{"compound": "tetragonal VMo4Si10", "space_group": "I4/mmm", "system": "-1.6% [001] uniaxial strain", "method": "DFT (PBEsol)", "volume per atom [Å³ per atom]": 13.0}
{"compound": "Rb5Cl4I", "space_group": "P4/mmm", "system": "at 1.5 GPa", "method": "r²SCANh", "calculated band gap [eV]": 5.31}
{"compound": "wurtzite aluminum antimonide", "system": "biaxially strained by +1% in the (11-20) plane", "method": "HSE06@PBE", "calculated direct band gap [eV]": 1.549, "expt.": "unstrained AlSb (F-43m): smallest direct gap = 2.22 eV (300 K, optical)"}
{"compound": "orthorhombic HfNbTi2O8", "space_group": "Cmm2", "system": "-1% [100] uniaxial strain", "method": "MACE-MPA-0 (machine-learned potential)", "volume per atom [Å³ per atom]": 11.7}
{"compound": "In3GaN3Sb", "space_group": "Pm", "method": "PET-OMAD-S (machine-learned potential)", "K0 [GPa]": 66}
{"compound": "cubic OsCo", "space_group": "Pm-3m", "method": "DFT (PBEsol)", "mass density [g/cc]": 17.00, "average nearest-neighbor distance [Å]": 2.510, "cell length a [Å]": 2.898, "⟨d⟩ from the Os site to its 8 NNs [Å]": 2.510}
{"compound": "monoclinic As4P3Cl3", "space_group": "Pc", "system": "biaxially strained by +0.75% in the (001) plane", "method": "PBE+D3(BJ)", "cell length a [Å]": 3.709, "cell length b [Å]": 10.04, "c [Å]": 13.25, "mass density [g/cc]": 3.443, "average nearest-neighbor distance [Å]": 2.310, "d_min(Cl–first shell) [Å]": 2.246}
{"compound": "monoclinic Ta3Nb2C5", "space_group": "C2/m", "system": "+1% [010] uniaxial strain", "method": "DFT (r2SCAN)", "distance from C to its farthest first-shell neighbor [Å]": 2.268, "mean strain normal to the load axis [%]": -0.226}
{"compound": "tetragonal Si2CGe", "space_group": "P-4m2", "method": "DFT (PBEsol)", "electronic density of states near the Fermi level (within about 0.2 eV) [states/eV per atom]": 0.122}
{"compound": "Sc4AlN5", "space_group": "C2/m", "method": "DFT-LDA", "remark": "doubtful: the gap is so narrow that the bands may be crossed or inverted", "calculated band gap [eV]": 0.03}
{"compound": "hexagonal Mg5Hg3", "space_group": "P63/mcm", "system": "shear strain of +1.5% between the [1-100] and [11-20] directions", "method": "DFT (PBE)", "average nearest-neighbor distance [Å]": 2.860, "d_min(Mg–first shell) [Å]": 2.826, "distance from Mg to its farthest first-shell neighbor [Å]": 3.746}
{"compound": "Pt2GeSi", "space_group": "Pmn21", "system": "-1% biaxial strain in the (010) plane", "method": "r²SCAN+SOC", "remark": "doubtful: it includes the strain energy of another functional's geometry", "energy difference ΔE with respect to the unstrained lattice [meV per atom]": 3.921}
{"compound": "rhombohedral PbTiSb2", "space_group": "R3m", "system": "-2.4% [0001] uniaxial strain", "method": "DFT (PBE)", "mean strain normal to the load axis [%]": 0.842}
{"compound": "half-Heusler ZrNiSn", "space_group": "F-43m", "system": "-2% biaxial strain in the (001) plane", "method": "DFT-LDA", "energy difference ΔE with respect to the unstrained lattice [meV per atom]": 14.79, "mean in-plane stress σ∥ (positive = tensile) [GPa]": -6.775}
{"compound": "rhombohedral Sr3CdCrO6", "space_group": "R-3c", "method": "DFT (r2SCAN)", "largest local magnetic moment (spin contribution) [Bohr magnetons]": 2.130}
{"compound": "cubic IrBi3", "space_group": "Im-3", "method": "HSEsol", "calculated band gap [eV]": 0.00}
{"compound": "tetragonal platinum monosulfide", "system": "shear strain of +1.8% between the [110] and [001] directions", "method": "DFT (r2SCAN)", "calculated band gap [eV]": 0.69, "expt.": "unstrained PtS (tetragonal, B17, P42/mmc): optical gap = 0.8 eV (polycrystal)"}
{"compound": "tetragonal HfSnGe2O8", "space_group": "I-4", "method": "MACE-MPA-0+D3(BJ) (machine-learned potential)", "K0 [GPa]": 208}
{"compound": "monoclinic SnGe3SeTe3", "space_group": "Cm", "system": "biaxially strained by +2% in the (001) plane", "method": "AM05", "mh* (harmonic average over directions) [m_e]": 0.267}
{"compound": "monoclinic ScAlN2", "space_group": "C2/m", "method": "DFT (PBEsol)", "volume per atom [Å³ per atom]": 9.9}
{"compound": "MnFe2Co3Ni6", "space_group": "Pmm2", "method": "DFT (PBEsol)", "volume per atom [Å³ per atom]": 10.6}
{"compound": "vacancy-ordered double perovskite cesium hexachlorotellurate", "space_group": "Fm-3m", "system": "ε_biax = +2% in the (001) plane, all other strains zero", "method": "DFT (r2SCAN)", "energy difference ΔE with respect to the unstrained lattice [meV per atom]": 2.038, "mean in-plane stress σ∥ (positive = tensile) [GPa]": 0.462}
{"compound": "tetragonal LiAgIn2Te4", "space_group": "I-4", "method": "WC", "me* [m_e]": 0.10}
{"compound": "monoclinic Ru2GeSi", "space_group": "P21", "system": "+0.8% [010] uniaxial strain", "method": "mBJ", "calculated band gap [eV]": 0.15, "expt.": "unstrained RuSi0.5Ge0.5 (alloy, P213): band gap = 0.2 eV (electrical transport)"}
{"compound": "monoclinic BiSb3Se4Te2", "space_group": "Pm", "method": "PBE+D3", "calculated direct band gap [eV]": 0.348}
{"compound": "MnFe2Al", "space_group": "I4/mmm", "system": "+2% biaxial strain in the (100) plane, other dimensions held", "method": "WC", "calculated band gap [eV]": 0.00}
{"compound": "triclinic Cu2ZnSnS3Se", "space_group": "P1", "system": "+3.6% [010] uniaxial strain", "method": "DFT (PBEsol)", "volume per atom [Å³ per atom]": 20.4}
{"compound": "hexagonal Cu3Sn", "space_group": "P63/mmc", "method": "PET-OMAD-S (machine-learned potential)", "volume per atom [Å³ per atom]": 13.8, "expt.": "Cu3Sn (Cmcm): volume = 14.29 Å³/atom (293 K, diffraction)"}
{"compound": "tetragonal titania", "space_group": "P42/nmc", "method": "PBE+U", "calculated direct band gap [eV]": 2.924, "expt.": "TiO2 (anatase, I41/amd): smallest direct gap = 3.5 eV"}
{"compound": "trigonal Te", "space_group": "P3121", "method": "DFT (PBE)", "remark": "without LO-TO splitting", "top zone-centre optical mode [cm-1]": 130, "expt.": "highest zone-centre phonon = 141 cm⁻¹ (Raman at room temperature)"}
{"compound": "rhombohedral CdHgZn3S5", "space_group": "R3m", "system": "biaxially strained by -1.6% in the (0001) plane", "method": "WC", "mh* (harmonic average over directions) [m_e]": 0.357, "energy difference ΔE with respect to the unstrained lattice [meV per atom]": 3.954, "mean in-plane stress σ∥ (positive = tensile) [GPa]": -1.797}
{"compound": "tetragonal MgZnO2", "space_group": "P4/mmm", "system": "biaxially strained by -0.75% in the (001) plane", "method": "DFT-LDA", "energy difference ΔE with respect to the unstrained lattice [meV per atom]": 1.008, "mean in-plane stress σ∥ (positive = tensile) [GPa]": -2.377}